Computed values

Crystal; Symmetry; Case; Theory; Remark; Result; experiment
columbite-type tin dioxide(001) surface; -; 10.5 Å film; HSE06@PBE; -; ionization energy 8.58 eV; SnO2 (P42/mnm): ionisation energy 8.6 eV
ZnHg2Te3; C2; -; DFT-PBEsol; -; volume 28.5 Å³ per atom; -
Zn2CdMgO4(010) surface; Amm2; 7.9 Å film; DFT-PBEsol; -; surface energy 2.46 J/m²; -
ferroelectric orthorhombic hafnium oxide; -; neutral vacancy on the O sublattice (V_O) (3-fold site), 24-atom cell, O-rich; DFT (r2SCAN); doubtful; formation energy 6.86 eV; -
AlCoRhTi(110) surface; P4mm; 6.4 Å film; PET-OMat-S (machine-learned potential); -; surface energy 1.76 J/m²; -
NiCuAl; I4mm; -; DFT-PBEsol; -; "density of states within about 0.2 eV of the Fermi level 0.446 states/eV per atom; mean Fermi velocity 6.587 10⁵ m/s; elastic constant C11 170.9 GPa; elastic constant C12 174.8 GPa; elastic constant C13 148.5 GPa; elastic constant C33 211.3 GPa"; -
LiNiSSe; P3m1; (11-20) surface, 5.2 Å film; DFT-PBEsol; -; "mean distance to the nearest neighbour 2.276 Å; distance between the film's outermost nuclei 3.612 Å; shortest distance between two atoms 2.152 Å"; -
K2CaC2O6; R-3m; Ba substituting for K, 1 in 8; DFT (r2SCAN); -; "lattice constant a 5.386 Å; mean distance from the doped site to its 9 nearest neighbours 2.808 Å"; -
In6As2Sb3P; Cm; -; PET-OMat-S (machine-learned potential); -; volume 26.9 Å³ per atom; -
A-gadolinium oxide; -; -; SevenNet-0 (machine-learned potential); -; volume 14.5 Å³ per atom; Gd2O3 (Ia-3): volume 15.80 Å³/atom (293 K, diffraction)
indium; -; thin (001)-oriented layer, about 7 Å thick; DFT-PBE; -; work function 4.08 eV; -
Ga3PAs2; Imm2; (100) surface, 3.9 Å film; revPBE+D3(BJ); -; ionization energy 5.25 eV; -